Simulation summary

Ca4Au4BiSb3 (P-43m) (on the lattice of Sr4Au4BiSb3) was studied in r²SCAN, where its mean distance to the nearest neighbour equals 3.035 Å and its mean distance from the Ca site to its 4 nearest neighbours equals 3.050 Å.
Within SevenNet-0+D3(BJ) (machine-learned potential), GaRbGe (P6₃/mmc) is found to have a lowest optical phonon at the zone centre (negative if imaginary) of 32.51 cm⁻¹.
VNi3 (I4/mmm) (on the lattice of TaNi3) was studied in OFR2 (remark: doubtful: the average over energy may be far from the value at the Fermi level itself, and can even change the other way), where its density of states within about 0.2 eV of the Fermi level equals 0.744 states/eV per atom.
Within PBEsol, SnAl₂HgBr₄ (C2/m) is found to have an energy of formation of -0.50 eV per atom.
W₃Te₄ (P6₃/m) was studied in SOGGA, where its volume equals 22.8 Å³ per atom.
Cd2Sn2PSb3 (C2) was studied in HSE06, where its theoretical band gap equals 0.30 eV.
Within LDA, SnNbS₂Se₂ (P-6m2) (P = 1.5 GPa) is found to have a lowest optical phonon at the zone centre (negative if imaginary) of 45.31 cm⁻¹.
Within r²SCAN, chalcopyrite SnCdSb₂ is found to have an elastic constant C44 of 27.16 GPa, a Poisson's ratio (Hill average) of 0.295, a longitudinal speed of sound in a polycrystal of 3.523 km/s, a transverse speed of sound in a polycrystal of 1.899 km/s and an elastic Debye temperature of 192.9 K.
Within SCAN+rVV10, H₂HgNCl (Pmma) (-0.5% [010] uniaxial strain) is found to have an energy relative to the unstrained cell of 0.046 meV/atom and a uniaxial stress, positive in tension of -0.109 GPa.
Zn₃Pt₂Ba (P6/mmm) was studied in PBEsol, where its density of states within about 0.2 eV of the Fermi level equals 0.368 states/eV per atom, its shear modulus (Hill average) equals 36.27 GPa, its Young's modulus (Hill average) equals 96.89 GPa, its elastic constant C11 equals 127.8 GPa, its elastic constant C12 equals 60.04 GPa and its elastic constant C13 equals 90.25 GPa.
Sc2GaC (R3m) was studied in PET-MAD-S 1.6 (machine-learned potential), where its lowest optical phonon at the zone centre (negative if imaginary) equals 72.02 cm⁻¹.
Se (C222₁) was studied in rVV10, where its highest zone-centre vibration of the computed cell equals 262.9 cm⁻¹.
Within PET-OMAD-S (machine-learned potential), ordered In₀.₂₅Al₀.₇₅Bi (Cm) (remark: without LO-TO splitting) is found to have a top optical phonon of 282 cm⁻¹.
Within WC, InKRb₂Br₄ (P2/m) (+1% [001] uniaxial strain) is found to have a volume of 37.9 Å³ per atom.
NbW₂ (Cmmm) was studied in r²SCAN, where its density of states within about 0.2 eV of the Fermi level equals 0.417 states/eV per atom, its Drude plasma energy (mean over directions) equals 7.269 eV and its resistivity times mean free path, ρλ (mean over directions) equals 8.801 10⁻¹⁶ Ω m².
ordered Mg₁.₇₅Zn₀.₂₅Ge (P-43m) was studied in PBEsol (remark: without LO-TO splitting), where its top optical phonon equals 320 cm⁻¹.
Within HLE17, AlGa₂In₂As₅ (R3m) (in the unit cell of In₂Ga₂AlP₅) is found to have a theoretical band gap of 0.67 eV.
MnTi₃ (Immm) was studied in vdW-DF2, where its energy of formation equals -0.19 eV per atom.
Within PET-OMAD-S (machine-learned potential), Sn₂Y₄N (I4/mmm) is found to have a shear modulus (Hill average) of 44.28 GPa, a Young's modulus (Hill average) of 111.6 GPa, an elastic constant C11 of 157.2 GPa, an elastic constant C12 of 36.56 GPa, an elastic constant C13 of 41.88 GPa and an elastic constant C33 of 143.2 GPa.
wolframite-type TaGaO₄ (P2/c) (+0.5% [100] uniaxial strain) was studied in HSE06, where its theoretical band gap equals 5.18 eV. As measured, unstrained TaGaO4 (P2/c) has a band gap of 4.61 eV (powder, diffuse reflectance).
AgLiAu₆ (Cmmm) was studied in PBEsol, where its density of states within about 0.2 eV of the Fermi level equals 0.269 states/eV per atom.
HfZrTiTe6 (P3m1) was studied in optB88-vdW, where its energy of formation equals -0.86 eV per atom.
Within r²SCAN, TiLa₂MgO₆ (R-3) is found to have an energy of formation of -3.56 eV per atom.
FeV₃ (Pm-3n) (-2.25% equibiaxial strain in (001)) was studied in r²SCAN, where its density equals 7.276 g/cm³, its mean distance to the nearest neighbour equals 2.343 Å, its shortest distance from V to its first shell of neighbours equals 2.255 Å, its longest distance from V to its first shell of neighbours equals 2.832 Å and its strain normal to the (001) plane equals 1.433 %.
GaIn₃N₃Sb (R3m) was studied in r2SCAN+SOC, where its energy of formation equals 0.02 eV per atom.
Within PET-OMAD-S+D3(BJ) (machine-learned potential), Pb3Hg3S4Se2 (P3m1) (remark: without LO-TO splitting) is found to have a top optical phonon of 278 cm⁻¹.
GaPtTa (P6₃/mmc) was studied in MS0, where its volume equals 15.4 Å³ per atom.
Within r²SCAN, InHg₂CuSe₄ (I-42m) (remark: without LO-TO splitting) is found to have a top optical phonon of 196 cm⁻¹.
Within r²SCAN, Mg3Hf2ZrIr3Al3 (Imm2) is found to have an energy of formation of -0.71 eV per atom.
AgTi (P-6m2) (superlattice, 1/1 stacking) was studied in PBEsol, where its volume equals 16.4 Å³ per atom. Experimentally, AgTi (P4/mmm) has a volume of 17.17 Å³/atom (diffraction).
Within PBEsol, Mn₂La₂O₃Te₂ (I4/mmm) (-0.8% equibiaxial strain in (100)) is found to have an energy relative to the unstrained cell of 0.924 meV/atom and a mean in-plane stress, positive in tension of -1.030 GPa.
In₃Ir₃ZrHf₂Mg₃ (Imm2) was studied in LDA (remark: doubtful: it includes the strain energy of another functional's geometry), where its energy of mixing from MgZrIrIn and MgHfIrIn in the F-43m structure equals -0.506 meV/atom.